Simulation summary

- Li3CoH6 (R-3): PBE V/N 7.7 Å3/atom
- CsKS3 (Cmc21): HSE06 calculated direct gap E_g^dir 2.39 eV
- Sn₂Pt₂Ac (P2₁/m): r2SCAN V/N 23.6 Å3/atom
- Pb₃Sc₅C (P6₃/mcm): PBE mass density 7.24 g/cm3, cohesive energy E_c 4.67 eV per atom, density of states at the Fermi energy 0.68 per eV per atom
- Ga₉Pt₂Np₃ (Immm): r2SCAN V/N 18.8 Å3/atom
- FeSrO₃ (R3̄m): r2SCAN formation energy -2.25 eV per atom
- η2-AlCu (C2/m): PBE V/N 14.1 Å3/atom; vs experiment: volume 14.03 Å³/atom (diffraction)
- Ti₄SiB (P4/nbm): r2SCAN V/N 14.0 Å3/atom
- CaH₂ (Fm3̄m), gap: HSE06, wavelength: 589, thickness: 500: an independent-particle absorption spectrum (r²SCAN+rVV10, shifted to HSE06's gap) calculated energy of the absorption threshold above the fundamental gap 3.11 eV, polarization-dependent absorption edge shift 0.00 eV, optical absorption coefficient α at 589 nm 0.00 per μm, photovoltaic efficiency limit for an absorber thickness of 500 nm 0.0 %, refractive index n (λ = 589 nm) 1.93, Δn at 589 nm 0.000
- OsNa₂SbO₆ (P2₁/c): r2SCAN largest site-resolved magnetic moment 1.11 μ_B, magnetisation μ_0M 0.00 T, energy change from FM to the most stable non-FM ordering -293 meV per magnetic atom
- Al₂Si₄O₁₁ (C2/m): PBE V/N 14.9 Å3/atom; vs experiment: Al2Si4O11 (P-1): volume 13.02 Å³/atom (diffraction)
- Fe₂O₃ (C2/c): r²SCAN+U energy change from FM to the most stable non-FM ordering -219 meV per magnetic atom
- CoCs₂SiO₅ (R3m): r²SCAN+U magnetic moment per atom 0.00 Bohr magnetons per atom
- Co₃MgCu₂O₈ (R3̄m): r2SCAN mass density 5.70 g/cm3, decomposition energy (negative if stable) 19 meV per atom, cohesive energy E_c 4.68 eV per atom, density of states at the Fermi energy 0.47 per eV per atom
- Ba2CaF6 (Immm): HSE06 calculated direct gap E_g^dir 8.72 eV
- GaFeNa₂O₄ (R3̄m): r2SCAN anisotropy field μ0H_a (r2SCAN) -1.8 T, r²SCAN magnetic hardness parameter 0.00, upper limit of (BH)_max in r2SCAN 0 kJ/m³, r2SCAN saturation magnetization μ_0M_s 0.70 T